{"formula": "MoNi", "sg": "P4/mmm, no. 123", "xc": "r²SCAN", "electrical resistivity at 300 K [μΩ cm]": 16.2}
{"formula": "Cu2ScSi2", "sg": "Fmmm, no. 69", "xc": "r²SCAN", "lattice constant a [Å]": 5.380, "unit cell dimension b [Å]": 5.381, "lattice parameter c [Å]": 10.02, "calculated density [g/cc]": 5.228, "⟨d_NN⟩ [Å]": 2.432, "average bond length from Cu to its 4 closest atoms [Å]": 2.342}
{"formula": "potassium tetrachloropalladate(II)", "sg": "P4/mmm, no. 123", "xc": "PBEsol", "volume per atom [Å^3/atom]": 28.1, "measured": "volume 28.77 Å³/atom (diffraction)"}
{"formula": "B2 MnPd", "sg": "Pm-3m, no. 221", "case": "+2% biaxial strain in the (110) plane", "xc": "PET-OMat-S (machine-learned potential)", "remark": "not the ground state", "E_strain [meV per atom]": 7.276, "average in-plane stress (σ_xx + σ_yy)/2 (tensile > 0) [GPa]": 3.680}
{"formula": "ClI3MgRb2", "sg": "Immm, no. 71", "xc": "PBEsol", "electron effective mass m* [m_0]": 0.39}
{"formula": "VPd2Pt", "sg": "P4/mmm", "xc": "LDA", "remark": "without LO-TO splitting", "highest-frequency Γ mode without LO–TO splitting [cm⁻¹]": 226}
{"formula": "Al3As3GaSb", "sg": "Cm, no. 8", "case": "-1.5% biaxial strain in the (100) plane", "xc": "r²SCAN", "min. optical phonon freq. at Γ (imag. as negative) [cm⁻¹]": 59.72}
{"formula": "Si3Sn2", "sg": "Imm2, no. 44", "xc": "r2SCAN+rVV10", "ΔE_f [eV/atom]": 0.15}
{"formula": "AlN3ScY", "sg": "P-3m1, no. 164", "xc": "r2SCAN+SOC", "electron effective mass m* [m_0]": 0.31}
{"formula": "ScInS2", "sg": "R3m", "xc": "MACE-MPA-0 (machine-learned potential)", "remark": "without LO-TO splitting", "highest-frequency Γ mode without LO–TO splitting [cm⁻¹]": 315}
{"formula": "CoPtW2", "sg": "Pmm2, no. 25", "xc": "PBEsol", "ΔE_f [eV/atom]": -0.10}
{"formula": "MnNiPdO6", "sg": "P312", "xc": "r2SCAN+rVV10", "maximum spin magnetic moment on a single atom [μ_B]": 2.658}
{"formula": "Au2BiNi3", "sg": "P-6m2, no. 187", "xc": "HISS", "computed VBM–CBM gap [eV]": 0.00}
{"formula": "diindium pentatelluride", "sg": "I4/m, no. 87", "xc": "HSE06", "computed minimum direct energy gap [eV]": 1.730}
{"formula": "Cu2S3Si", "sg": "Cmc21, no. 36", "case": "+2.25% biaxial strain in the (010) plane", "xc": "HSE06", "computed VBM–CBM gap [eV]": 2.30, "measured": "unstrained Cu2S3Si (Cc): band gap 2.56 eV (powder)"}
{"formula": "GeO6Ru2", "sg": "P-31m, no. 162", "xc": "HSE06", "remark": "doubtful", "ΔE_f [eV/atom]": -1.09}